Formula  Space group  System  lab value  Functional  Remark  Result
Hf3Si2  P4/mbm, tetragonal  (001) plane strained biaxially by +1%  -  vdW-DF-cx  -  volume 17.8 Å³ per atom
Mg3HgS4  Cmmm, orthorhombic  -  -  DFT (PBEsol)  without LO-TO splitting  ω_max(Γ) 320 cm^-1
hcp elemental ruthenium  -  -  C13 = 168.2 GPa (hcp), C33 = 640.5 GPa (hexagonal, single crystal, 293 K, ultrasonic), C44 = 189.2 GPa (hexagonal, single crystal, 293 K, ultrasonic), Poisson's ratio = 0.25 (hcp, 298 K, annealed), longitudinal speed of sound = 6530 m/s, transverse speed of sound = 3.668 km/s (polycrystal, 293 K)  DFT (LDA)  -  elastic modulus C13 213.4 GPa; elastic modulus C33 733.5 GPa; elastic modulus C44 211.7 GPa; ν_H 0.253; polycrystalline longitudinal elastic wave velocity v_l 7.205 km/s; transverse wave speed c_T in a polycrystalline solid 4.143 km/s
gadolinium scandium oxide  Pnma, orthorhombic  +3% axial strain along [100] at fixed cross-section  unstrained GdScO3 (Pnma): highest zone-centre phonon = 669 cm⁻¹ (single crystal, polarized Raman scattering at room temperature)  DFT (PBEsol)  without LO-TO splitting  ω_max(Γ) 622 cm^-1
Ta2NbCN2  Cm, monoclinic  -  -  DFT (r2SCAN)  -  volume 11.0 Å³ per atom
Y3Sc2Ga2N7  I4/mmm, tetragonal  -  -  SevenNet-l3i5 (machine-learned potential)  -  softest optical mode frequency at q = 0 (negative if unstable) -232.1 cm^-1
Ge4SF6  R3, rhombohedral  pressure: 4.5 GPa  -  rVV10  -  volume 15.2 Å³ per atom
CaLa2Te3  P-3m1, trigonal  -  -  AM05  -  bulk modulus K 52 GPa
SrPdAuSi2  I-4m2, tetragonal  ε_[110] = +1.2%, uniaxial  -  DFT (r2SCAN)  -  softest optical mode frequency at q = 0 (negative if unstable) 56.81 cm^-1
L21 TiNi2In  -  -  -  hybrid DFT (HSE06)  -  softest optical mode frequency at q = 0 (negative if unstable) 104.2 cm^-1
MoSbAs  Cmc21, orthorhombic  -  -  r2SCAN+rVV10  -  volume 19.3 Å³ per atom
SrCo3O4  P4/mmm, tetragonal  -  -  SevenNet-l3i5 (machine-learned potential)  -  Voigt–Reuss–Hill shear modulus 28.13 GPa; aggregate Young's modulus Y (VRH) 76.75 GPa; elastic modulus C11 266.3 GPa; elastic modulus C12 139.4 GPa; elastic modulus C13 27.33 GPa; elastic modulus C33 94.50 GPa
Ba5S4Se  C2/m, monoclinic  -  -  DFT (PBEsol)  doubtful  electron effective mass 0.42 m₀
L10 NiFe  P4/mmm  +1.2% shear strain between [001] and [100]  -  MACE-MPA-0 (machine-learned potential)  -  strain energy per atom 0.588 meV atom⁻¹; shear stress component 1.379 GPa
AgSnGaF6  P312, trigonal  -  -  mBEEF  doubtful  m_h* (harmonic average over directions) 4.612 m₀
Nb2VMn3Al6  Imm2, orthorhombic  -  -  HISS  doubtful  electron effective mass 0.78 m₀
mercury(I) nitrite  P21/c, monoclinic  pressure: 6 GPa  -  r2SCAN+D3(BJ)  -  volume 13.0 Å³ per atom
Sc3Y2Al2N7  R-3m, rhombohedral  -  -  DFT (PBEsol)  -  volume 11.2 Å³ per atom
Al4NSb3  I-42m, tetragonal  +4.5% axial strain along [110] at fixed cross-section  -  DFT (r2SCAN)  -  softest optical mode frequency at q = 0 (negative if unstable) 92.75 cm^-1
La2GaGe  Fm-3m  -  -  mBEEF  -  DOS near E_F (about ±0.2 eV) 0.653 states/eV per atom; avg. Fermi velocity v_F 4.564 10⁵ m/s
La2InSi  Amm2, orthorhombic  -  -  DFT (PBEsol)  -  bulk modulus K 59 GPa
Ga3BP3Sb  Amm2  -  -  evGW0@PBEsol  -  calculated E_g (direct) 1.474 eV
BaSrAg2P2  P-3m1, trigonal  (0001) plane strained biaxially by -2.4%  -  DFT (r2SCAN)  without LO-TO splitting  ω_max(Γ) 261 cm^-1
GdLaN2  R-3m, rhombohedral  -  -  DFT (PBEsol)  -  volume 16.5 Å³ per atom
MgSnGe2O6  R3  -  -  MACE-MPA-0 (machine-learned potential)  doubtful: it includes the strain energy of another functional's geometry  heat of formation -1.86 eV/atom
CsRhSe2  R-3m, rhombohedral  -  -  DFT (PBEsol)  doubtful  average electronic part of the relative permittivity 13.39; direction-averaged lattice contribution to the thermal conductivity at 300 K 3.378 W/m-K; lattice contribution to the thermal conductivity normal to the c axis at 300 K 4.130 W/m-K; lattice thermal conductivity parallel to c (300 K) 1.874 W/m-K; mean phonon thermal conductivity κ_ph at 300 K, excluding phonon-isotope scattering 3.403 W/m-K; directionally averaged long-wavelength refractive index 3.660
ZrMn3CoCu  R3m, rhombohedral  -  -  DFT (LDA)  doubtful: it includes the strain energy of another functional's geometry  heat of formation -0.04 eV/atom
Ti8CN  Fm-3m, cubic  -  -  SevenNet-l3i5 (machine-learned potential)  -  heat of formation -0.54 eV/atom
ZrRu2Ge  Fm-3m, cubic  -  -  DFT (r2SCAN)  -  volume 15.2 Å³ per atom
KCa4Sb3  P4/mmm, tetragonal  -  -  DFT (r2SCAN)  -  ρ 2.903 g/cm3; nearest-neighbor distance averaged over all atoms 3.256 Å; lattice parameter along the a axis 5.299 Å; c 11.51 Å; mean bond length between the Ca site and its 9 nearest neighbours 3.506 Å
1T-silicon ditelluride  P-3m1, trigonal  cell parameters taken from AsTe2  -  DFT (r2SCAN)  -  DOS near E_F (about ±0.2 eV) 0.574 states/eV per atom; free-carrier plasma energy averaged over all directions 5.869 eV; ω_p (basal plane) 5.474 eV; c-axis Drude plasma frequency 6.588 eV; directionally averaged resistivity–mean free path product 11.65 10⁻¹⁶ Ω m²; in-plane ρλ product 13.21 10⁻¹⁶ Ω m²
BeMgSn2P4  I-42m  on the lattice of BeMgSn2As4  -  PBE0  -  calculated band-gap energy 1.83 eV